First-principles data

Compound	Symmetry	Case	Theory	Remark	Result	expt.
perovskite SrTiO3 with 1 Mg and 2 Ta both substituting for Ti per 8 formula units	-	lowest arrangement found, stress-free, space group P1, pseudocubic axes a ≤ b ≤ c	GGA-PBEsol	not checked against measurements; its symmetry isn't settled	a-axis lattice constant 3.908 Å; cell parameter along the b axis 3.909 Å; c-axis length 3.964 Å; formula unit volume Vfu 60.56 Å^3; average cation–anion–cation bond angle between linked octahedra 169.4 deg	-
ferroelectric Pca21-phase Hf0.5Zr0.5O2 with uncompensated V_O (3.12% of O sites)	-	stress-free, one quasi-random Hf16Zr16O62 cell	HSE	not checked against measurements	a-axis lattice constant 5.251 Å; unit-cell edge b 5.047 Å; unit-cell parameter c 5.057 Å	-
rutile TiO2 supercell (8 formula units) containing 1 oxygen vacancy and 2 Al substituting for Ti	-	lowest arrangement found, (101) film at +1% biaxial strain, space group P1, the ideal rutile cell's axes	r²SCAN+rVV10	not checked against measurements	a-axis lattice constant 4.560 Å; cell parameter along the b axis 4.580 Å; c-axis length 2.947 Å; formula unit volume Vfu 30.76 Å^3; maximum deviation of the cell angles from 90° 1.8 deg	-
Nd-substituted AlN in the layered hexagonal phase, kept flat, with Nd at 25% cation-site occupancy	-	stress-free, one quasi-random Al36Nd12N48 cell	r²SCAN	not checked against measurements	a-axis lattice constant 3.503 Å; unit-cell parameter c 4.594 Å	-
polar orthorhombic (Pca21) ZrO2 with La on 12.5% of the cation sites and Nb on 12.5% of the cation sites	-	stress-free, one quasi-random Zr24La4Nb4O64 cell	r²SCAN+rVV10	not checked against measurements; the polar phase is strongly distorted	a-axis lattice constant 5.363 Å; unit-cell edge b 5.127 Å; unit-cell parameter c 5.174 Å	-
Td-NbIrTe4	Pmn21	axes a < b < c	r²SCAN	without dispersion, so weakly bound layers or chains may lie too far apart	cell parameter a 3.817 Å; unit-cell edge length b 12.658 Å; c-axis length 13.890 Å	a = 3.79, b = 12.521, c = 13.143 Å (orthorhombic layered, single crystal, 300 K, single-crystal X-ray diffraction, on the paper's own axes)
Ga-substituted Al0.67Sc0.33N in the layered hexagonal phase, kept flat, with Ga at 16.7% cation-site occupancy	-	clamped to the wurtzite phase's (0001) plane at -3% biaxial strain, one quasi-random Al24Sc16Ga8N48 cell	r²SCAN+rVV10	not checked against measurements	a-axis lattice constant 3.172 Å; unit-cell parameter c 4.829 Å	-
layered hexagonal (held flat) Al0.75Sc0.25N with Ca on 4.17% of the cation sites and Zr on 4.17% of the cation sites	-	stress-free, one quasi-random Al32Sc12Zr2Ca2N48 cell	r²SCAN+rVV10	not checked against measurements	a-axis lattice constant 3.444 Å; unit-cell parameter c 4.312 Å	-
GaAs	F-43m	-	GGA-PBEsol	-	cell parameter a 5.662 Å	a = 5.65 Å (unstrained)
wurtzite AlN with In on 8.33% of the cation sites	-	(0001) film at 0% biaxial strain, one quasi-random Al44In4N48 cell	GGA-PBEsol	not checked against measurements	a-axis lattice constant 3.146 Å; unit-cell parameter c 5.048 Å	-
wurtzite Al0.67Sc0.33N with Mg on 12.5% of the cation sites and compensating vacancies on 4.17% of the N sites	-	stress-free, one quasi-random Al26Sc16Mg6N46 cell	GGA-PBEsol	not checked against measurements	a-axis lattice constant 3.343 Å; unit-cell parameter c 4.854 Å	-
rutile TiO2 with 2 Sc for Ti and 1 O vacancy in 8 formula units	-	lowest arrangement found, (101) film clamped to the lattice of RuO2, space group P1, the ideal rutile cell's axes	DFT-LDA	not checked against measurements	a-axis lattice constant 4.582 Å; cell parameter along the b axis 4.433 Å; c-axis length 3.047 Å; formula unit volume Vfu 30.87 Å^3; maximum deviation of the cell angles from 90° 3.2 deg	-
Be/O co-substituted zinc-blende AlN with cation-site Be and anion-site O fractions of 4.17% and 4.17% respectively	-	stress-free, one quasi-random Al46Be2N46O2 cell	r²SCAN	not checked against measurements	a-axis lattice constant 4.357 Å	-
(Mg, Hf)-codoped w-AlN with Mg on 4.17% and Hf on 4.17% of cation sites	-	stress-free, one quasi-random Al44Mg2Hf2N48 cell	r²SCAN	not checked against measurements	a-axis lattice constant 3.139 Å; unit-cell parameter c 4.998 Å	-
As-doped wurtzite Al0.75Sc0.25N (8.33% anion substitution)	-	stress-free, one quasi-random Al36Sc12N44As4 cell	r²SCAN	not checked against measurements	a-axis lattice constant 3.303 Å; unit-cell parameter c 5.064 Å	-
anatase TiO2 with scandium replacing 3 of the titanium atoms and 1 scandium interstitial in every 16 formula units	-	lowest arrangement found, stress-free, space group P1, the ideal anatase cell's axes a ≤ b	r²SCAN+rVV10	not checked against measurements	a-axis lattice constant 3.836 Å; cell parameter along the b axis 3.909 Å; c-axis length 9.550 Å; formula unit volume Vfu 35.80 Å^3; maximum deviation of the cell angles from 90° 0.1 deg	-